Computed values

| compound | space group | case | theory | remark | result | measured |
|---|---|---|---|---|---|---|
| In | I4/mmm | - | PET-MAD-S 1.6 (machine-learned potential) | - | V/N 26.0 Å3/atom | volume = 25.49 Å³/atom (diffraction) |
| tetragonal GaAl2P3 | I-4m2 | - | PET-MAD-S 1.6 (machine-learned potential) | - | κ_l,avg (300 K) 46.69 W m⁻¹ K⁻¹; κ_ph(300 K) perpendicular to the c axis 53.32 W m⁻¹ K⁻¹; average lattice thermal conductivity of the isotopically pure crystal at 300 K 47.72 W m⁻¹ K⁻¹ | - |
| Ba2MgWS6 | Fm-3m | - | DFT (LDA) | - | DOS within ~0.2 eV of E_F 0.278 states/eV per atom | - |
| hexagonal AuCd | P6_3/mmc | - | DFT-PBEsol | - | average nearest-neighbor distance 2.766 Å; a 4.286 Å; c lattice constant 5.421 Å; mean distance d_avg of the 6 nearest atoms from the Cd site 2.821 Å | - |
| zircon LuVO4 | - | - | PET-OMAD-S (machine-learned potential) | - | elastic modulus C44 29.58 GPa; ν_VRH 0.309; longitudinal acoustic velocity (polycrystalline average) 5.319 km s⁻¹; polycrystalline transverse sound velocity 2.794 km s⁻¹; elastic Debye temperature θ_D 396.8 K | - |
| cubic Rb3KI4 | Pm-3m | - | DFT-PBE | - | longitudinal acoustic velocity (polycrystalline average) 2.237 km s⁻¹; polycrystalline transverse sound velocity 1.244 km s⁻¹; elastic Debye temperature θ_D 110.9 K | - |
| tetragonal NiSi3P4 | I-42m | +1% biaxial strain in the (001) plane | DFT (LDA) | - | ΔE vs. the undeformed cell 1.809 meV atom⁻¹; average in-plane stress (σ_xx + σ_yy)/2 (tensile > 0) 1.835 GPa | - |
| trigonal NiCuAl | P3m1 | - | DFT (LDA) | - | elastic modulus C13 109.4 GPa; elastic modulus C33 330.2 GPa; elastic modulus C44 62.25 GPa; ν_VRH 0.332; longitudinal acoustic velocity (polycrystalline average) 5.952 km s⁻¹; polycrystalline transverse sound velocity 2.983 km s⁻¹ | - |
| SrPd2Si2 | I4/mmm | - | DFT (LDA) | - | V/N 17.7 Å3/atom | - |
| rhombohedral Ta2NbN3 | R32 | - | MACE-MPA-0 (machine-learned potential) | - | Voigt–Reuss–Hill shear modulus 172.1 GPa; polycrystalline Young's modulus (Hill) 452.6 GPa; elastic modulus C11 675.6 GPa; elastic modulus C12 285.6 GPa; elastic modulus C13 243.5 GPa; elastic modulus C33 770.4 GPa | - |
| alpha-LiAlO2 | R-3m | - | DFT-PBEsol | - | calculated minimum vertical band gap 6.499 eV | - |
| cubic TaWMo2 | F-43m | - | DFT-r2SCAN | - | DOS within ~0.2 eV of E_F 0.411 states/eV per atom; mean Fermi speed 7.588 10⁵ m/s; Voigt–Reuss–Hill shear modulus 116.0 GPa; polycrystalline Young's modulus (Hill) 304.0 GPa; elastic modulus C11 468.0 GPa; elastic modulus C12 167.2 GPa | - |
| Tl | P63/mmc | - | DFT-PBEsol | without LO-TO splitting | maximum zone-center phonon frequency (no LO-TO splitting) 90 cm⁻¹ | - |
| D022 VAl3 | I4/mmm | +2% biaxial strain in the (001) plane | PW91 | - | mean Fermi speed 2.070 10⁵ m/s; ΔE vs. the undeformed cell 11.15 meV atom⁻¹; average in-plane stress (σ_xx + σ_yy)/2 (tensile > 0) 5.474 GPa | - |
| antifluorite Na2Se | - | +1% biaxial strain in the (110) plane | GW (G0W0 from PBE) | - | calculated E_g 3.55 eV | - |
| B1 LiCl | - | - | DFT-PBEsol | - | calculated minimum vertical band gap 6.355 eV | band gap = 9.5 eV (rock-salt, approximate) |
| orthorhombic Ga3P2Sb | Imm2 | - | DFT (LDA) | - | calculated minimum vertical band gap 0.579 eV | Ga3P2Sb (alloy, F-43m): band gap = 1.65 eV (film) |
| antifluorite Mg2C | - | - | GW (G0W0 from PBE) | - | calculated E_g 1.34 eV | - |
| rhombohedral GaAlN2 | R3m | +1.6% biaxial strain in the (0001) plane, other dimensions held | PET-MAD-S 1.6 (machine-learned potential) | - | ΔE vs. the undeformed cell 8.669 meV atom⁻¹; average in-plane stress (σ_xx + σ_yy)/2 (tensile > 0) 7.686 GPa | - |
| tetragonal TiCuAl2 | P4/mmm | - | DFT-r2SCAN | without LO-TO splitting | maximum zone-center phonon frequency (no LO-TO splitting) 301 cm⁻¹ | - |
| Ga2InN3 | I-4m2 | - | DFT (LDA) | - | V/N 12.6 Å3/atom | - |
| KBiS2 | R-3m | - | DFT-PBEsol | - | V/N 26.6 Å3/atom | volume = 27.18 Å³/atom (293 K, diffraction) |
| AuCu3-type LaSn3 | - | - | revPBE | - | calculated E_g 0.00 eV | band gap = 0 eV (a metal, no gap) |
| rhombohedral BaCd | R-3m | - | PET-OMAD-S (machine-learned potential) | - | bulk modulus B_0 23 GPa | - |
| trigonal GaBP2 | P3m1 | at 1.5 GPa | PET-MAD-S 1.6 (machine-learned potential) | - | V/N 15.5 Å3/atom | - |
| tetragonal GaB2N2P | I-4m2 | +3.6% biaxial strain in the (001) plane | DFT-PBE | - | directionally averaged hole effective mass (harmonic mean) 0.365 m_e | - |
| tetragonal PbS | P4_2/mmc | - | PET-MAD-S 1.6 (machine-learned potential) | - | formation energy from the elements -0.27 eV per atom | PbS (rocksalt, Fm-3m): formation enthalpy = -98.3 kJ/mol (300 K) |
| tetragonal NbTi3N4 | P4/mmm | on the lattice of HfTi3N4 | PBE+SOC | - | calculated E_g 0.00 eV | - |
| trigonal TaTiMoP3 | P3m1 | - | PET-OMat-S (machine-learned potential) | - | formation energy from the elements -0.88 eV per atom | - |
| cubic Li3Bi | Fm-3m | on the lattice of Li3Sb | DFT-r2SCAN | - | calculated minimum vertical band gap 2.113 eV | - |
| zincblende GaP | F-43m | - | RPBE | - | directionally averaged hole effective mass (harmonic mean) 0.189 m_e | hole mass = 0.6 m_e (cubic) |
| B2 RuAl | Pm-3m | - | LAK | - | DOS within ~0.4 eV of E_F 0.747 states/eV per atom | - |